crystal	symmetry	case	functional	remark	result	observed
cubic perovskite calcium stannate	Pm-3m	-	vdW-DF	-	average volume per atom 14.1 Å³ per atom	volume = 12.28 Å³/atom (diffraction)
molybdenum diselenide	-	2D sheet	PBE	-	lowest optical phonon frequency at Γ (imaginary shown as negative) 162.1 cm-1	-
orthorhombic lead metastannate	Amm2	-	GW (G0W0@PBEsol)	-	computed band-gap energy 1.91 eV	PbSnO3 (Fd-3m): band gap = 2.8 eV (powder, UV-vis diffuse reflectance)
orthorhombic Cu2InO4Rb	Amm2	-	PBEsol	-	average volume per atom 13.7 Å³ per atom	-
orthorhombic LiO6RbTa2	Pmm2	-1% uniaxial strain along [100]	PBEsol	-	lattice parameter a 3.951 Å; cell length b 7.967 Å; c-axis lattice parameter 4.034 Å; density 7.197 g cm⁻³; mean distance to the closest neighbouring atom 2.026 Å; d_min(Li–first shell) 2.013 Å	-
tetragonal sodium bismuth titanate	P4mm	-	SevenNet-l3i5+D3(BJ) (machine-learned potential)	-	enthalpy of formation -2.48 eV atom⁻¹	-
CuAu-type NiPt	-	-	PBE	doubtful	enthalpy of formation -0.10 eV atom⁻¹	Pt0.5Ni0.5 (alloy, Fm-3m): formation enthalpy = -9.264 kJ/mol (298 K, solid solution, from solid Pt and Ni)
Ba2TiSnO6	Pmm2	+1.6% uniaxial strain along [001]	PBEsol	doubtful	hole effective mass (harmonic mean over directions) 1.133 m0	-
trigonal CN2NbZr2	P-3m1	-	revTPSS	-	average volume per atom 11.8 Å³ per atom	-
anti-CdCl2-type Cs2O	R-3m	+2% biaxial strain in the (0001) plane, other dimensions held	PBEsol	without LO-TO splitting	maximum zone-center phonon frequency (no LO-TO splitting) 274 cm-1	-
trigonal Hf2S3Se3Ti	P3m1	-	revTPSS	-	computed band-gap energy 0.15 eV	-
monoclinic SiSn	Cm	+3% biaxial strain in the (001) plane	revTPSS	-	N(E) within ~0.4 eV of E_F 0.426 states/eV per atom; average in-plane stress (tensile positive) 1.750 GPa	-
trigonal Cd4S3Se	P3m1	at 4 GPa	PBE	-	volumetric strain -6.532 %	-
tetragonal rutile vanadium dioxide	-	+1.2% biaxial strain in the (001) plane	PBE	-	strain perpendicular to the (001) plane -0.734 %	-
NaCuS	P4/nmm	-	LDA	-	average volume per atom 15.6 Å³ per atom	-
trigonal BeO2Zn	P3m1	-0.5% uniaxial strain along [1-100]	PBE	-	total (electronic + ionic) dielectric constant 10.2	-
rhombohedral In4SSe3	R3m	at 1 GPa	r2SCAN+D3(BJ)	-	hole effective mass (harmonic mean over directions) 0.182 m0	-
tetragonal Co2Fe5Ni2Pd	P4/mmm	-0.75% uniaxial strain along [001]	PBE	-	magnetization M 1.88 μB/atom	-
tetragonal BaMn2O5Y	P4/mmm	no spin	LAK	-	N(E) within ~0.2 eV of E_F 1.337 states/eV per atom	-
cubic cesium antimonide	-	-1% uniaxial strain along [110]	HSE06@PBE	-	computed band-gap energy 1.18 eV	unstrained Cs3Sb (DO3, Fm-3m): band gap = 1.6 eV
rock-salt titanium nitride	-	-1% uniaxial strain along [001]	GFN1-xTB (tight binding)	-	ΔE vs. the undeformed cell 0.604 meV atom⁻¹; uniaxial stress (tension positive) -2.698 GPa	-
10H-silicon carbide	P3m1	+1% uniaxial strain along [1-100]	PBE0@PBE	-	computed E_g (direct) 4.771 eV	unstrained SiC (3C, F-43m): smallest direct gap = 6.0 eV (298 K)
orthorhombic silica	Pccn	-	non-SCC DFTB (tight binding)	-	average volume per atom 13.0 Å³ per atom	SiO2 (P3221): volume = 12.56 Å³/atom (diffraction)
wurtzite indium nitride	-	at 3 GPa	PBEsol	without LO-TO splitting	maximum zone-center phonon frequency (no LO-TO splitting) 578 cm-1	InN (F-43m): highest zone-centre phonon = 457 cm⁻¹ (film, Raman scattering)